Simulation summary

r²SCAN run on LuScCm2O6 (space group C2/m) finished: mean atomic volume = 13.1 Å^3/atom
r²SCAN run on Zn4TlAs3 (space group Amm2) finished: mean atomic volume = 21.6 Å^3/atom
r2SCAN+rVV10 run on Cs2CaScI6 (space group P-6m2) finished: mean atomic volume = 42.4 Å^3/atom
r²SCAN run on AgSbTe2 (space group Fd-3m) finished: mean atomic volume = 28.4 Å^3/atom [expt.: AgSbTe2 (P4/mmm): volume = 27.91 Å³/atom (293 K, diffraction)]
r2SCAN+rVV10 run on Cs2AgTcCl6 (space group Fm-3m) finished: mean atomic volume = 26.6 Å^3/atom
r2SCAN+rVV10 run on Cs2CaSc2S5 (space group R3m) finished: mean atomic volume = 25.3 Å^3/atom
r²SCAN run on CsBiHf2O6 (space group Pmc21) finished: mean atomic volume = 14.9 Å^3/atom
r2SCAN+U run on Ba3Y2Fe3O12 (space group P1) finished: mean atomic volume = 13.7 Å^3/atom
r²SCAN run on Y5Pb3 (space group P63/mcm) finished: mean atomic volume = 29.4 Å^3/atom
r²SCAN run on TiFeAs (space group I4/mmm) finished: mean atomic volume = 14.4 Å^3/atom
r2SCAN+U run on Mn2MoO5 (space group C2/m) finished: mean atomic volume = 15.3 Å^3/atom
r²SCAN run on Al3B2P5O20 (space group C2) finished: mean atomic volume = 12.9 Å^3/atom
HSE06 run on hexagonal potassium carbonate finished: mean atomic volume = 16.8 Å^3/atom [expt.: K2CO3 (P21/c): volume = 15.66 Å³/atom (diffraction)]
r²SCAN run on LiMn2N2 (space group Pc) finished: mean atomic volume = 10.2 Å^3/atom
r²SCAN run on 4H hexagonal perovskite barium germanate finished: mean atomic volume = 12.8 Å^3/atom
r²SCAN run on TlSiTe2 (space group P21/c) finished: mean atomic volume = 37.0 Å^3/atom
r²SCAN run on KPd2F5 (space group Imma) finished: mean atomic volume = 15.6 Å^3/atom
r²SCAN run on tin (space group C2221) finished: mean atomic volume = 36.4 Å^3/atom [expt.: Sn (I41/amd): volume = 27.05 Å³/atom (diffraction)]
r2SCAN+rVV10 run on KSc2InSe4 (space group P2/m) finished: mean atomic volume = 25.3 Å^3/atom
r²SCAN run on K2PdRuO6 (space group Imma) finished: mean atomic volume = 13.7 Å^3/atom
PBE run on ZrC6 (space group Im-3m) finished: mean atomic volume = 7.3 Å^3/atom
r2SCAN+U run on Rb2FeI3Br (space group P21) finished: mean atomic volume = 48.3 Å^3/atom
r2SCANh run on double perovskite lanthanum magnesium titanate finished: mean atomic volume = 12.1 Å^3/atom [expt.: volume = 12.10 Å³/atom (diffraction)]
HSE06 run on lutetium arsenate (space group I41/a) finished: mean atomic volume = 11.3 Å^3/atom [expt.: LuAsO4 (I41/amd): volume = 12.53 Å³/atom (diffraction)]